Calculated properties

formula  symmetry  case  method  remark  result  experimental value
chalcopyrite AgInTe2  -  -  r2SCAN  -  lattice parameter along the a axis 6.519 Å; unit-cell parameter c 12.84 Å  a = 6.43, c = 12.64 Å (chalcopyrite, polycrystal, X-ray powder diffraction)
RuNi  R-3m  (11-20) surface plane, 7.9 Å thin film  PBE  -  calculated energy band gap 0.00 eV  -
ordered K0.5Na1.5TeO3  P-3  -  PBEsol  -  me* 1.54 m_e  -
Fe  Fm-3m  (0 0 1) surface plane, 13.6 Å thin film  PBEsol  doubtful  magnetization M 1.20 μ_B/atom  -
YSbI6  R3  ultrathin sheet, 1-layer  PBE+D3(BJ)  -  ionization potential 6.24 eV  -
CuZr2  I4/mmm  Zn substitutional on Cu, 1-in-9 replacement  PBEsol  -  electronic density of states near the Fermi level (within about 0.4 eV) 0.730 states/eV per atom  -
CoNiAl2  P21  (0 0 1) surface plane, 9.1 Å thin film  EAM (force field)  -  surface formation energy 2.63 J/m^2  -
Sc2PBrCl2  P4/mmm  -  PET-MAD-S 1.6 (machine-learned potential)  -  average volume per atom 24.0 Å³/atom  -
VFe  R-3m  -  rSCAN  doubtful  electronic density of states near the Fermi level (within about 0.4 eV) 0.825 states/eV per atom; spin polarization ratio near the Fermi energy 23.08 %; largest local spin magnetic moment μ_spin 2.386 μB  VFe (Pm-3m): ordered moment 0.91 μB (for Fe, ordered alloy, average Fe moment)
CsCl-type MgAu  -  -  PET-MAD-S 1.6 (machine-learned potential)  -  average volume per atom 17.6 Å³/atom  volume 17.48 Å³/atom (diffraction)
MnP-type NiSi  Pnma  (001) surface, 11.3 Å film  r2SCAN  -  E_vac − EF 4.52 eV  NiSi (Pnma): work function 4.7 eV
CaMg2As2  P-3m1  Sn substitutional on As, 1-in-12 replacement  PBEsol  doubtful  cell spin magnetic moment 0.153 μB; largest local spin magnetic moment μ_spin 0.028 μB  -
CaCl2  R-3m  Se substitutional on Cl, 1-in-32 replacement  PBE+D3(BJ)  -  cell spin magnetic moment 1 μB; largest local spin magnetic moment μ_spin 0.607 μB  -
NaCl-type SrS  -  (1 1 0) surface plane, 12.7 Å thin film  HSE06@PBE  -  calculated direct band gap 3.137 eV  bulk SrS (NaCl type, Fm-3m): smallest direct gap 4.83 eV (single crystal, 2 K, direct gap at X point)
ordered PbMg2I5.5Br0.5  Pm  -  PET-OMat-S+D3(BJ) (machine-learned potential)  -  average volume per atom 35.3 Å³/atom  -
Si3CGe2  Cm  As substitutional on Ge (site 4 of 4), As doping level: 25%  r2SCAN  -  lattice parameter along the a axis 13.50 Å; unit-cell parameter b 3.674 Å; unit-cell parameter c 8.526 Å; mean distance between the dopant and its 4 nearest neighbours 2.402 Å; atomic volume change ΔΩ/Ω0 0.429 %  -
ordered Hf0.5Zr0.5O2  I-4m2  (1 0 0) surface plane, 4.0 Å thin film  PBE  -  ⟨dNN⟩ 2.010 Å; height difference between the highest and lowest nuclei in the film 3.856 Å; separation of the closest pair of atoms 1.955 Å  -
HfSn2SSe5  Cm  sheet, 2 layers  PBE+D3(BJ)  doubtful  conduction band minimum below the vacuum level 5.64 eV  -
ordered Hf0.5Ti0.5Si  Pmn21  (1 0 0) surface plane, 5.5 Å thin film  PBEsol  -  E_vac − EF 4.01 eV  -
Ta2MoReS8  Cm  -  PBE+D3(BJ)  -  mean interlayer d-spacing 5.946 Å  -
GeAsSe  Pnna  -  PBE+D3(BJ)  -  calculated energy band gap 1.30 eV  -
MgZrN2  R-3m  (10-10) surface plane, 5.6 Å thin film  PBE  -  ⟨dNN⟩ 2.011 Å; height difference between the highest and lowest nuclei in the film 4.381 Å; separation of the closest pair of atoms 1.949 Å  -
ordered Hf0.5Zr0.5GeO4  I-4m2  Sb substitutional on Ge (site 1 of 2), 1-in-6 replacement  r2SCAN  -  cell spin magnetic moment 1 μB; largest local spin magnetic moment μ_spin 0.195 μB  -
SnCuO2  P4mm  ultrathin sheet, 2L  LDA  doubtful  E_vac − EF 4.95 eV  -